Computed values

We ran hybrid DFT (HSE06) on zinc substituting for silicon (site 2 of 2) in SiO2 (silica) (Ibam, #72) (sublattice concentration 1/12) and found that its calculated max. energy gap near EF is 5.028 eV, its calculated HOMO-LUMO energy gap ΔEHL is 1.588 eV, its total spin moment per cell is 2 Bohr magnetons and its maximum local spin moment is 0.667 Bohr magnetons. When undoped SiO2 (α-quartz, P3121) is measured, the band gap is 8.9 eV.
When germanium substituting for arsenic (site 1 of 2) in Al3PAs2 (P6_3mc, #186) (sublattice concentration 1/16) is calculated with r2SCAN0, the calculated max. energy gap near EF is 1.921 eV and the calculated HOMO-LUMO energy gap ΔEHL is 0.000 eV.
We ran DD-RSH-CAM on germanium substituting for phosphorus (6-fold site) in CsRbAuP (Amm2, #38) (sublattice concentration 1/8) and found that its calculated max. energy gap near EF is 1.345 eV, its calculated HOMO-LUMO energy gap ΔEHL is 1.345 eV, its total spin moment per cell is 1 Bohr magnetons and its maximum local spin moment is 0.263 Bohr magnetons.
When gallium substituting for germanium (site 1 of 3) in Ti5Pt3Ni2Ge5 (C2, #5) (sublattice concentration 1/10) is calculated with SOGGA, the calculated max. energy gap near EF is 0.655 eV and the calculated HOMO-LUMO energy gap ΔEHL is 0.000 eV.
When Ir substituting for Cu in chalcopyrite CuBSe2 (I-42d) (1 in 8) is calculated with DFT-PBEsol, the calculated max. energy gap near EF is 0.561 eV and the calculated HOMO-LUMO energy gap ΔEHL is 0.052 eV.
When tin substituting for germanium in MgAg2GeS4 (Pmn2_1, #31) (sublattice concentration 1/4) is calculated with hybrid DFT (HSE06), the calculated max. energy gap near EF is 2.118 eV and the calculated HOMO-LUMO energy gap ΔEHL is 2.118 eV.
When In2ZrF6 (P-3m1, #164) is calculated with hybrid DFT (HSE06), the calculated max. energy gap near EF is 3.856 eV and the calculated HOMO-LUMO energy gap ΔEHL is 3.856 eV.
When phosphorus substituting for oxygen (site 7 of 7) in CsHS2O7 (P-1, #2) (sublattice concentration 1/28) is calculated with optB88-vdW (remark: doubtful), the calculated max. energy gap near EF is 2.825 eV.
We ran DFT-PBEsol on V4O9Br (Cm, #8) (intermediate defect pair) and found that its calculated max. energy gap near EF is 1.626 eV and its calculated HOMO-LUMO energy gap ΔEHL is 0.024 eV.
We ran DFT (r2SCAN) on a neutral native lithium interstitial in RbLi2YCl6 (R-3, #148) (40-atom supercell) and found that its calculated max. energy gap near EF is 5.702 eV and its calculated HOMO-LUMO energy gap ΔEHL is 0.000 eV.
We ran TM on a 2D form of W2SeTe3 and found that its calculated max. energy gap near EF is 1.139 eV and its calculated HOMO-LUMO energy gap ΔEHL is 1.139 eV.
We ran DFT (r2SCAN) on mercury substituting for silver in AgCNS (Pnnm, #58) (sublattice concentration 1/8) and found that its calculated max. energy gap near EF is 1.537 eV and its calculated HOMO-LUMO energy gap ΔEHL is 0.161 eV. As measured, AgCNS (C2/c) has a band gap of 3.4 eV (powder, nanostructure, diffuse reflectance).
We ran optB86b-vdW on niobium substituting for zirconium in PbZrO3 (lead zirconate) (Imma, #74) (sublattice concentration 1/6) and found that its calculated max. energy gap near EF is 2.184 eV and its calculated HOMO-LUMO energy gap ΔEHL is 0.000 eV.
When a neutral S vacancy (site 8 of 8) in MgHg2Zn5S8 (P3m1) (48-atom cell) is calculated with r2SCANh, the calculated max. energy gap near EF is 1.788 eV and the calculated HOMO-LUMO energy gap ΔEHL is 1.788 eV.
When hexagonal zinc sulfide is calculated with hybrid DFT (HSE06), the calculated max. energy gap near EF is 3.442 eV and the calculated HOMO-LUMO energy gap ΔEHL is 3.442 eV. In the lab, ZnS (P63mc) shows a band gap of 3.91 eV (2H, 2 K, gap at Gamma).
We ran DD-RSH-CAM on the neutral zinc vacancy (site 3 of 3) in Mg2Zn3Se3Te2 (Cm, #8) (30-atom supercell) and found that its calculated max. energy gap near EF is 2.381 eV and its maximum local spin moment is 0.011 Bohr magnetons.